According to LAK, RuTiAl [I4mm] ([110]–[001] shear strain: +2.25%) has a density of states within about 0.2 eV of the Fermi level of 0.369 states/eV per atom, a mean Fermi velocity of 2.817 10⁵ m/s, a spin polarisation near the Fermi level of 29.99 % and a largest spin moment on one atom of 0.630 μB.

At the HSE06 hybrid DFT level, Ti5In3 [Cmmm] shows a density of states within about 0.2 eV of the Fermi level of 0.742 states/eV per atom.

According to vdW-DF3-opt2, Au [Fm-3m] (ε_[110] = +1%, uniaxial) has a density of states within about 0.2 eV of the Fermi level of 0.285 states/eV per atom, a mean Fermi velocity of 13.47 10⁵ m/s, an energy relative to the unstrained cell of 0.296 meV/atom and a uniaxial stress, positive in tension of 0.645 GPa.

At the HSE06 hybrid DFT level, Ru2GaGe [Fm-3m] shows a density of states within about 0.2 eV of the Fermi level of 0.206 states/eV per atom and a mean Fermi velocity of 10.47 10⁵ m/s.

According to DFT (PBEsol), Ta2WB6 [R-3m] has a density of states within about 0.2 eV of the Fermi level of 0.395 states/eV per atom, a shear modulus (Hill average) of 185.0 GPa, a Young's modulus (Hill average) of 465.4 GPa, an elastic constant C11 of 610.4 GPa, an elastic constant C12 of 164.0 GPa and an elastic constant C13 of 234.9 GPa.

According to DFT-LDA, CrIrTe [Cmcm] ([010]–[001] shear strain: +2.4%) has a density of states within about 0.2 eV of the Fermi level of 0.408 states/eV per atom.

According to DFT (PBEsol), fcc Cu (+2% [001] uniaxial strain, lateral dimensions fixed) has a density of states within about 0.2 eV of the Fermi level of 0.302 states/eV per atom, a mean Fermi velocity of 10.80 10⁵ m/s, a Drude plasma energy (mean over directions) of 9.006 eV, a Drude plasma energy (in the basal plane) of 9.002 eV, a Drude plasma energy (along c) of 9.014 eV and a resistivity times mean free path, ρλ (mean over directions) of 6.596 10⁻¹⁶ Ω m². Experimentally, unstrained Cu (Fm-3m) has a plasma energy of 8.8 eV (by fitting optical data), a plasma energy of 9.3 eV (optical constants) and a plasma energy of 8.8 eV (Drude fit to optical data).

At the DFT (PBEsol) level, PtNi [R-3m] (+1% biaxial strain in the (11-20) plane, other dimensions held) shows a density of states within about 0.2 eV of the Fermi level of 1.503 states/eV per atom, a mean Fermi velocity of 3.285 10⁵ m/s, a spin polarisation near the Fermi level of -65.62 %, a largest spin moment on one atom of 0.780 μB, an energy relative to the unstrained cell of 4.615 meV/atom and a mean in-plane stress, positive in tension of 5.446 GPa. In experiments on unstrained Ni0.5Pt0.5 (alloy, Fm-3m), the ordered moment is 0.28 μB (for Ni, magnetic diffuse neutron scattering).

At the DFT-LDA level, L21 TiCu2Al shows a density of states within about 0.2 eV of the Fermi level of 0.418 states/eV per atom and a mean Fermi velocity of 4.976 10⁵ m/s.

At the HSE03+SOC level, BaAu2Bi2 [P2_1/m] shows a density of states within about 0.2 eV of the Fermi level of 0.266 states/eV per atom.

At the vdW-DF2 level, ZrNb2Al2 [P4/mbm] shows a density of states within about 0.2 eV of the Fermi level of 0.710 states/eV per atom.

At the rVV10 level, GeSeS [P2/m] shows a density of states within about 0.2 eV of the Fermi level of 0.205 states/eV per atom, a shear modulus (Hill average) of 18.30 GPa, a Young's modulus (Hill average) of 47.39 GPa and a Poisson's ratio (Hill average) of 0.295.